Cd3MgS4 (P3m1, no. 156), +1.5% uniaxial strain along [0001] by r2SCAN meta-GGA => lattice constant a 4.109 Å, cell length c 13.60 Å, crystallographic density Dx 4.091 g/cc, average nearest-neighbor distance 2.514 Å, shortest Mg–X distance (X in the first shell) 2.465 Å, d_max from Mg to its first coordination shell 2.487 Å
silver metaborate (C2/m, no. 12) by GGA-PBEsol => ⟨ε∞⟩ 3.817, static refractive index n(0) averaged over directions 1.954
NOSrY (P4/mmm, no. 123) by GGA-PBEsol (remark: without LO-TO splitting) => maximum zone-center phonon frequency (no LO-TO splitting) 423 cm^-1
Cd2Cs2Po2S (C2/m, no. 12), +3% uniaxial strain along [001] by GGA-PBEsol => average volume per atom 38.5 Å^3/atom
Cd6S5Se (P31m, no. 157) by SevenNet-0 (machine-learned potential) => elastic constant C44 11.61 GPa, Voigt-Reuss-Hill Poisson ratio ν_VRH 0.376, vL (polycrystal) 3.796 km/s, polycrystalline transverse sound velocity 1.695 km/s, θD^el 190.2 K
D019 Fe3Sn, +2.4% biaxial strain in the (0001) plane, other dimensions held by MACE-MPA-0 (machine-learned potential) => total energy per atom referenced to zero strain 10.46 meV/atom, average in-plane stress (σxx + σyy)/2 (tensile > 0) 4.657 GPa
FeRuRhGe (F-43m) by vdW-DF2 (remark: without LO-TO splitting) => maximum zone-center phonon frequency (no LO-TO splitting) 188 cm^-1
Al2AuNb (P4/mmm, no. 123) by revTPSS => formation enthalpy -0.30 eV atom⁻¹
BeHgCd2S4 (R3m), on the lattice of BeHgZn2S4 by B3LYP => calculated smallest valence-to-conduction band gap at the same k-point 2.320 eV
GeSi6Sn (P-42m, no. 111), +2.4% biaxial strain in the (001) plane, other dimensions held by r2SCAN meta-GGA (remark: without LO-TO splitting) => maximum zone-center phonon frequency (no LO-TO splitting) 447 cm^-1
HfZrO4 (Pmn21), -3% uniaxial strain along [100] by PET-OMAD-S (machine-learned potential) => average volume per atom 9.7 Å^3/atom
w-boron nitride, -1.2% uniaxial strain along [11-20] by r2SCAN meta-GGA => average volume per atom 5.9 Å^3/atom [experiment: unstrained BN (F-43m): volume 5.91 Å³/atom (diffraction)]